[GGA-PBE] germanium monotelluride [Pnma]: average volume per atom = 27.7 Å³ per atom; vs measured: GeTe (Fm-3m): volume = 27.16 Å³/atom (diffraction)
[GGA-PBEsol] tungsten monophosphide [P-6m2], -1.5% biaxial strain in the (0001) plane: average volume per atom = 14.0 Å³ per atom; vs measured: unstrained WP (Pnma): volume = 14.39 Å³/atom (diffraction)
[EAM (force field)] intermetallic Co9PtNi2 [P4/mmm], +3% biaxial strain in the (001) plane: average volume per atom = 11.5 Å³ per atom
[SevenNet-0 (machine-learned potential)] 2H-CuAlO2 [P63/mmc], at 5 GPa: average volume per atom = 9.9 Å³ per atom; vs measured: CuAlO2 (P63/mmc) at ambient pressure: volume = 9.99 Å³/atom (diffraction)
[GGA-PBEsol] Sn2Ge3Pb7 [P3m1]: average volume per atom = 34.7 Å³ per atom
[LDA+SOC] intermetallic PtCu3 [Pm-3m]: average volume per atom = 11.9 Å³ per atom
[PET-OMat-S (machine-learned potential)] SnZrS2Se2 [C2]: average volume per atom = 33.4 Å³ per atom
[r²SCAN+rVV10] Ca3Ga8 [Immm]: average volume per atom = 20.9 Å³ per atom